DFT results

- intermetallic Ti₂Au in I4/mmm, tetragonal: rVV10 lowest q = 0 optical phonon frequency ν_opt (minus sign if imaginary) 116.7 cm⁻¹
- ordered Hg₀.₅Zn₀.₅Se in P4̄m2, tetragonal, pressurized to 3 GPa: HSE calculated Eg 1.02 eV
- CsGeSbI₆ in P312, trigonal: vdW-DF2 (remark: doubtful: it relaxed to a cell whose proportions differ from the given one's by over 8%) ΔEf -1.10 eV per atom
- PtAs in P-3m1: r²SCAN room-temperature resistivity 9.4 μΩ-cm
- cadmium mercury magnesium sulfide CdHgMg₄S₆ in P3m1, trigonal: GGA-PBEsol lowest q = 0 optical phonon frequency ν_opt (minus sign if imaginary) 26.33 cm⁻¹
- intermetallic MgZrPdZn in F4̄3m, cubic: r²SCAN a 6.517 Å, calculated density 6.896 g/cm³, average nearest-neighbour interatomic distance 2.822 Å
- ordered Pb₂HgSeTe₀.₅S₁.₅ in C2, monoclinic, lattice fixed to that of Cd₄Hg₂Se₂TeS₃: r²SCAN DOS within ~0.4 eV of EF 0.229 states/eV per atom
- ordered Ga₀.₄Al₀.₆P₀.₈As₀.₂ in Imm2, orthorhombic, pressurized to 4 GPa: HSE (remark: without LO-TO splitting) ω_max(Γ) 491 cm⁻¹
- Co2SbAsS2 in P21: r2SCAN+rVV10 volume 15.3 Å³ per atom
- intermetallic ZnInAl₃ in Cm, monoclinic: GGA-PBEsol Debye temperature (elastic) 237.2 K
- scandium gallium oxide Sc₃GaO in Pmmm, orthorhombic: DFT-LDA calculated Eg 0.00 eV
- AgCuAlGaTe4 in I-4: SCAN calculated Eg 0.30 eV
- Zr₃S₅Te in P3m1, trigonal: rev-vdW-DF2 DOS within ~0.2 eV of EF 0.225 states/eV per atom
- MoP in P-6m2: AM05 basal-plane ρλ 12.37 10⁻¹⁶ Ω m², ρλ along the c-axis 8.876 10⁻¹⁶ Ω m²
- vanadium tungsten germanide V₆WGe in Pm3̄, cubic: DFT-LDA DOS within ~0.2 eV of EF 0.815 states/eV per atom
- Nb2Pt in I4/mcm: r²SCAN room-temperature resistivity 54.1 μΩ-cm
- ordered TiSe₀.₅S₀.₅ in Imma, orthorhombic: GGA-PBEsol calculated density 5.162 g/cm³, average nearest-neighbour interatomic distance 2.479 Å, a 4.670 Å, b-axis lattice constant 4.685 Å, cell parameter along the c axis 12.16 Å, average Ti-site bond length (10 nearest neighbors) 2.751 Å
- Sn3S2Se4 in P-3m1: HSE06+D3(BJ) volume 23.7 Å³ per atom
- intermetallic LaTaNbCu₂ in I4̄m2, tetragonal: PET-OMAD-S (machine-learned potential) volume 19.0 Å³ per atom
- intermetallic BaAuInGa₂ in Imm2, orthorhombic: MACE-MPA-0 (machine-learned potential) compression modulus 45 GPa
- 1T-TaTe2 in P-3m1: HSE06+D3(BJ) volume 24.4 Å³ per atom; vs measured: TaTe2 (C2/m): volume 26.32 Å³/atom (diffraction)
- Ca2Al2Se5 in P-3m1, +1.5% biaxial strain in the (0001) plane: HSE06+D3 (remark: without LO-TO splitting) ω_max(Γ) 470 cm⁻¹
- yttrium scandium indium nitride YSc₂InN in P4/mmm, tetragonal: HSE12 compression modulus 108 GPa
- HfTiVInC in Pmmm: SevenNet-0 (machine-learned potential) Γ-point frequency of the computational cell's topmost phonon branch 711.3 cm⁻¹
- ordered NaGaSe₀.₅Te₁.₅ in C2, monoclinic: GGA-PBEsol low-frequency dielectric constant 10.6
- Ti3VIn2 in P4/mmm, at 10 GPa: r²SCAN volume 16.4 Å³ per atom
- intermetallic Ca₂Pd₂Ag in C2/m, monoclinic: GGA-PBEsol volume 21.2 Å³ per atom
- rhodium silicide Rh₃Si₂ in C2/m, monoclinic: r2SCAN+SOC DOS within ~0.4 eV of EF 0.237 states/eV per atom
- MoW3O12 in Pm: HSE ΔEf -2.06 eV per atom
- MgGePAs in I2₁2₁2₁, orthorhombic, lattice fixed to that of MgSnPAs: WC calculated Eg 0.57 eV
- Ba2BiSbO6 in R-3, on the lattice of Sr2BiSbO6: PBEsol+U+D3(BJ) (remark: without LO-TO splitting) ω_max(Γ) 726 cm⁻¹
- vanadium molybdenum nitride V₂MoN₃ in R32, rhombohedral: r²SCAN compression modulus 362 GPa